DFT results

formula; symmetry; system; theory; remark; result; experiment
LaRu2Si; Cmcm, no. 63; at 4 GPa; r²SCAN; -; "lattice constant a 4.310 Å; lattice constant b 16.12 Å; lattice constant c 4.262 Å; density 8.276 g/cm³; mean distance to the nearest neighbour 2.545 Å; shortest distance from Si to its first shell of neighbours 2.387 Å"; -
MoMnIr2; P4/mmm, no. 123; -; MACE-MPA-0 (machine-learned potential); -; volume 14.1 Å³ per atom; -
PtS2; R-3m, no. 166; at 6 GPa; LDA; -; volume 19.0 Å³ per atom; PtS2 (P-3m1) at ambient pressure: volume 18.26 Å³/atom (diffraction)
GaVO4; Cmcm; -; HSE06; -; calculated band gap 4.84 eV; -
B-Ta2O5; -; -; r²SCAN; -; volume 12.0 Å³ per atom; Ta2O5 (Pmmm): volume 12.73 Å³/atom (diffraction)
ZrNbC; P-3m1, no. 164; at 2.5 GPa; r²SCAN; -; change in volume -1.444 %; -
Si; C2/m; -; GW (G0W0@PBE); -; calculated band gap 0.75 eV; Si (Fd-3m): band gap 1.11 eV (300 K)
C6Cl4O2; P21/c, no. 14; at 3 GPa; r2SCAN+D3(BJ); doubtful; mean electron effective mass 2.53 electron masses; -
Al2H2FBr3; P3m1, no. 156; -; MN12-SX; -; calculated smallest direct gap 3.968 eV; -
Mg2PbZnTe4; Pm, no. 6; -; HSE06; -; formation energy -0.68 eV per atom; -
MgZn2Cl6; C2/m, no. 12; -0.75% biaxial strain in the (001) plane; vdW-DF-cx; -; mean electron effective mass 0.45 electron masses; -
Pb3CdSSe3; Imm2, no. 44; -1% uniaxial strain along [100]; r2SCAN+rVV10; -; "longest distance from S to its first shell of neighbours 2.912 Å; mean transverse strain 0.255 %"; -
AlB2-type PuB2; P6/mmm; +3% uniaxial strain along [0001], other dimensions held; HSE06; not the ground state; calculated band gap 0.00 eV; -
CO2-III; Cmce, no. 64; -2.4% uniaxial strain along [100]; PBEsol+D3; -; hole mass (harmonic mean over directions) 2.507 m_e; -
WMnFeGa; P-43m, no. 215; -; N12; -; energy relative to the F-43m order 49.59 meV/atom; -
Cd5BeS3Se3; P3m1; -; MS1; -; mean electron effective mass 0.15 electron masses; -